At the r²SCAN level, Li3ScNi2 [P3] shows a crystallographic density D_x of 3.22 g/cm3, a signed distance to the hull of all other phases (positive above) of 40 meV/atom, an atomization energy per atom of 3.22 eV per atom and a N(E_F) of 0.52 per eV per atom.

At the r²SCAN level, In3C [P-3] shows a mean atomic volume of 23.9 Å^3/atom.

At the r2SCAN0 level, β-boron trioxide shows a mean atomic volume of 7.3 Å^3/atom. Measurements on B2O3 (P3121) find a volume of 9.05 Å³/atom (diffraction).

According to r²SCAN, the (100) Fe2RhPd surface [I4/mmm] has a vacuum work function of 4.76 eV.

According to r²SCAN, TmPtScO5 [P3m1] has a ΔE_f of -2.62 eV per atom.

According to r²SCAN, LiScTe2 [R-3m] has a mean atomic volume of 26.2 Å^3/atom.

At the r²SCAN level, SmMnGaAlGe [P4/nmm] (remark: 4f levels left out) shows a computed electronic band gap of 0.00 eV.

At the r2SCAN+rVV10 level, Al2TiS4 [P4_122] (no spin) shows a ΔE_f of -1.28 eV per atom.

According to r²SCAN, the (111) Ti3Mn3N surface [Fd-3m] has a surface energy of 2.03 J/m^2.

According to r2SCAN+U, Na3CoO(CO3)2 [P1] has a ΔE_f of -1.65 eV per atom.

At the r²SCAN level, SrLa2CuO5 [Pnnm] shows a magnetic moment per atom of 0.00 μ_B/atom.

According to r2SCAN+U, FeScTaO5 [Cmc2_1] has a mean atomic volume of 12.9 Å^3/atom.